Simulation summary

Lu1 N2 Nb1 [P6₃/mmc]; PBE; net magnetic moment μ: 0.00 μ_B/atom
Al5 Cu1 Nd3 [P3̄m1], interstitial hydrogen atom; r2SCAN (remark: 4f moments left out); E_b of one added H atom: 0.05 eV; volume change on inserting one H atom: 3.9 Å³; change in total magnetization of the cell upon insertion of one H atom: 0.00 Bohr magnetons
Ga1 Ge1 Ru2 [P2₁]; r2SCAN; mean atomic volume: 14.1 Å³/atom
C15 NaPt₂ [Fd3̄m]; r2SCAN; mean atomic volume: 17.6 Å³/atom; vs experiment: volume = 17.45 Å³/atom (diffraction)
ilmenite KSbO₃; r2SCAN; D_calc: 4.51 g/cm^3; E_hull (compound itself excluded from the hull): 6 meV per atom; cohesive energy (E_coh): 4.16 eV per atom
niobium-doped WS₂ with a dopant concentration of 10^19.5 cm⁻³, grown at 700 °C and anion share 0.7; VASP (PBEsol) (remark: in holes, at the solubility limit); log10 doping limit (cm⁻³): 20.61
AcPt2Sn2 [C2/m], (51-1) surface; r2SCAN; E_surf: 0.81 J/m²
K1 Li3 O4 Si1 [P1], oxygen self-interstitial; r2SCAN; E_b of one added O atom: -0.46 eV; volume change on inserting one O atom: 24.4 Å³; change in total magnetization of the cell upon insertion of one O atom: 0.00 Bohr magnetons
Ag1 Au1 O2 (100) surface [C2/m]; r2SCAN+rVV10; E_surf: 0.43 J/m²
Bi1 I1 O2 Sr1 [Cmmm]; DD-r2SCANH with spin-orbit coupling; DD-r²SCANH E_g(min. direct) − E_g(fundamental): 0.24 eV
Lu3SbSe6 [Fdd2], (100) surface; r2SCAN+rVV10; E_surf: 0.52 J/m²
Al6 Gd1 Ho1 [P6̄m2]; r2SCAN; D_calc: 5.15 g/cm^3; E_hull (compound itself excluded from the hull): 3 meV per atom; density of states at the Fermi level: 0.32 per eV per atom
Ga4 Na1 (112) surface [I4/mmm]; r2SCAN; work function φ: 3.90 eV
cadmium-doped GaSb with a dopant concentration of 10^19 cm⁻³, grown at 400 °C and anion share 0.5; VASP (PBEsol with hybrid band edges); log10 of the p-type carrier density in 1/cm³: 19.00; log10(compensating charge concentration [cm^-3]): 13.52; dopant supersaturation: -0.0416 eV
B2 Os2 Y1 [Fddd]; r2SCAN; net magnetic moment μ: 0.00 μ_B/atom
SiO2: α-quartz with 1 B and 2 N added, and 1 O and 1 Si removed, structure a9fe6a; r2SCAN; E_rel (start = 0): -2.62 eV